Computed values

With v2-sregTM, we obtain for Mg$_{2}$Ni$_{4}$AsP$_{3}$ (Amm2, No. 38) (under +3.6% shear between [100] and [001]) a density of states within about 0.2 eV of the Fermi level of 0.436 states/eV per atom. With PBEsol, we obtain for RbPTe$_{3}$ (Immm, No. 71) a density of 5.149 g/cm³, a mean distance to the nearest neighbour of 2.734 Å, a lattice constant a of 7.527 Å, a lattice constant b of 7.839 Å, a lattice constant c of 10.91 Å and a mean distance from the Te site to its first shell of neighbours of 2.537 Å. When C (P63/mmc) is measured, a = 2.518, c = 4.178 Å (polycrystal, XRD). When C (phase not stated) is measured, the density is 3.5 g/cm³ (293 K, higher of two allotrope values). With r²SCAN+rVV10, we obtain for lonsdaleite (C) (P6$_{3}$/mmc, No. 194) (initial structure: lonsdaleite) a density of 3.525 g/cm³, a mean distance to the nearest neighbour of 1.537 Å, a lattice constant a of 2.504 Å, a lattice constant c of 4.170 Å and a shortest distance from C to another atom of 1.537 Å. Calculations on Ge$_{3}$Sn$_{2}$S$_{3}$Se$_{2}$ (R3m, No. 160) (2 GPa) with PBEsol yield a volume of 21.3 Å³/atom.